DFT results

| Formula | Symmetry | Case | Theory | Atomic volume [Å^3/atom] | experiment |
|---|---|---|---|---|---|
| Zn2AlTaN4 (zinc aluminum tantalum nitride) | I-4, No. 82 | - | r²SCAN | 12.0 | - |
| SrBr2 (strontium bromide) | Pnma, No. 62 | - | r2SCAN+rVV10 | 29.9 | SrBr2 (P4/n): volume = 32.08 Å³/atom (diffraction) |
| Cu5AuTa2Se8 | P-42m | - | r2SCAN+rVV10 | 22.9 | - |
| LiAl3 | I4/mmm | - | r²SCAN | 16.0 | - |
| BaAl2H2 (barium aluminum hydride) | P-3m1, No. 164 | - | r²SCAN | 18.7 | - |
| intermetallic MoTcRh2 | I4/mmm, No. 139 | - | r²SCAN | 14.2 | - |
| Na2TiMoO6 (sodium titanium molybdenum oxide) | P-1, No. 2 | - | HSE | 12.4 | - |
| AlPO4 (aluminum phosphate) | Cmcm, No. 63 | - | r²SCAN | 9.6 | AlPO4 (P3221): volume = 12.88 Å³/atom (298 K, diffraction) |
| KAsS2 | Cc | - | r2SCAN+rVV10 | 30.7 | - |
| SrCdAsF | P4/nmm | - | r2SCAN+rVV10 | 20.8 | - |
| Ti2NaSbO6 | R3, No. 146 | - | r²SCAN | 11.9 | - |
| PbBi2HgTe4 (lead bismuth mercury telluride) | R-3m, No. 166 | - | r2SCAN+rVV10 | 35.0 | - |
| NbMoS4 | Pm | - | rev-vdW-DF2 | 18.3 | - |
| BaAg2GaAs (barium silver gallium arsenide) | I4mm, No. 107 | - | LDA | 21.4 | - |
| BaNi2P4 (barium nickel phosphide) | I4/mmm, No. 139 | - | r²SCAN | 17.5 | - |
| intermetallic Ti2AuIn | I4/mmm, No. 139 | - | r²SCAN | 17.9 | - |
| Ta3B2S2 | P-6m2, No. 187 | - | r²SCAN | 12.8 | - |
| Nb2PTe2 | P-3m1, No. 164 | - | r2SCAN+rVV10 | 22.8 | - |
| IrScHCl | Cmcm, No. 63 | - | r2SCAN+rVV10 | 18.7 | - |
| AgAlCl4 (silver tetrachloroaluminate) | Pmn21, No. 31 | - | r²SCAN | 25.8 | - |
| WO2Br | Imm2 | - | r²SCAN | 19.3 | - |
| YCu2Al3 | P6/mmm | - | r²SCAN | 16.4 | - |
| TiOsO3Cl2 | Pmmm | no spin | r²SCAN | 16.5 | - |
| CsSbF6 (cesium hexafluoroantimonate) | R-3, No. 148 | - | r²SCAN | 18.1 | volume = 18.62 Å³/atom (diffraction) |
| Rb2PtCl2F4 | I4/mmm | - | r2SCAN+rVV10 | 19.6 | - |
| Mg2TlPb | Fm-3m | - | r²SCAN | 25.0 | - |
| SrB2C2 | P4/mbm, No. 127 | - | r2SCAN+rVV10 | 11.8 | - |
| BiRb2Cl3F2 | Pm, No. 6 | - | r2SCAN+rVV10 | 25.4 | - |
| NbCa2O3N | P212121, No. 19 | - | r2SCAN+rVV10 | 13.4 | - |
| Chevrel phase Mo6InSe8 | - | - | r²SCAN | 21.7 | - |
| PbPoO3 | P41, No. 76 | - | r²SCAN | 17.2 | - |
| half-Heusler SnNiTh | - | - | r²SCAN | 23.5 | volume = 23.35 Å³/atom (diffraction) |